crystal & symmetry & case & measured & functional & remark & result \\
\hline
Li$_3$Ag$_3$Sn$_2$ & Pmm2 & - & - & GGA-PBEsol & - & formation enthalpy -0.29 eV/atom \\
cubic perovskite lanthanum orthoferrite & - & pressure: 4 GPa & LaFeO3 (Pnma) at ambient pressure: ordered moment = 4.4 μB (for Fe, 110 K, neutron powder diffraction) & revPBE & doubtful & largest local magnetic moment (spin contribution) 2.511 μB \\
copper & - & - & - & LDA & - & mean density of states in a window of roughly ±0.2 eV centred on E$_F$ 0.288 states/eV per atom; Fermi velocity averaged over the Fermi surface 11.19 10⁵ m/s \\
Co$_2$NBr & P$\bar{4}$m2 & - & - & GGA-PBEsol & - & density 6.457 g/cm3; mean nearest-neighbour distance 1.959 Å; unit cell dimension a 3.099 Å; cell length c 5.669 Å; avg. NN distance at the Br site (4 neighbors) 2.499 Å \\
Ba$_2$YInSe$_5$ & Cmc2$_1$ & - & - & GGA-PBEsol & - & harmonic mean of the directional hole effective masses 0.455 mₑ \\
Cd2AsH & R3m & at 2 GPa & - & GGA-PBE & - & volume 20.4 A^3/atom \\
CrFeNiCu & P4mm & - & - & MACE-MPA-0 (machine-learned potential) & - & G$_H$ 66.24 GPa; isotropic Young's modulus in the Voigt–Reuss–Hill (VRH) scheme 175.5 GPa; elastic constant C$_{11}$ 278.6 GPa; elastic constant C$_{12}$ 82.70 GPa; elastic constant C$_{13}$ 134.4 GPa; elastic constant C$_{33}$ 238.6 GPa \\
Au$_3$Ag$_3$Sn$_2$ & P$\bar{6}$m2 & - & - & GGA-PBEsol & - & density 12.98 g/cm3; mean nearest-neighbour distance 2.934 Å; unit cell dimension a 5.968 Å; cell length c 4.776 Å; avg. NN distance at the Ag site (12 neighbors) 2.961 Å \\
Sn$_2$GePb & P3m1 & - & - & GGA-PBE & - & frequency of the lowest Γ-point optical mode (negative values denote imaginary frequencies) 22.78 1/cm \\
HfVTiO$_6$ & P3m1 & pressure: 5 GPa & - & PBEsol+U & - & magnetic moment per atom 0.11 μ_B/atom \\
ZnSiN2 & R3m & - & - & AM05 & - & formation enthalpy -0.66 eV/atom \\
WMoS$_2$Se$_2$ & Pm & (001) biaxial strain, ε$_∥$ = -1.5%, ε$_⊥$ = 0 & WMoS2Se2 (alloy, P63/mmc): optical gap = 1.74 eV (nanostructure, UV-Vis absorbance) & HSE06@PBE & - & computed minimum direct band gap 1.520 eV \\
Ir4GeSi3 & Pm & - & - & AM05 & - & computed electronic band gap 0.00 eV \\
Li$_2$InFeO$_4$ & I$\bar{4}$m2 & - & - & SevenNet-0 (machine-learned potential) & - & elastic constant C$_{44}$ 65.49 GPa \\
Sr2HfTaO6 & P4/mmm & +6.75% shear strain between [001] and [110] & - & GGA-PBE & - & mean nearest-neighbour distance 2.198 Å; distance from oxygen to the closest atom in its first coordination shell 2.026 Å; longest O bond length in the first coordination shell 2.088 Å \\
Rb$_2$PdC$_2$ & P$\bar{3}$m1 & - & - & r²SCAN & - & G$_H$ 14.26 GPa; isotropic Young's modulus in the Voigt–Reuss–Hill (VRH) scheme 37.61 GPa; elastic constant C$_{11}$ 36.80 GPa; elastic constant C$_{12}$ 18.21 GPa; elastic constant C$_{13}$ 10.31 GPa \\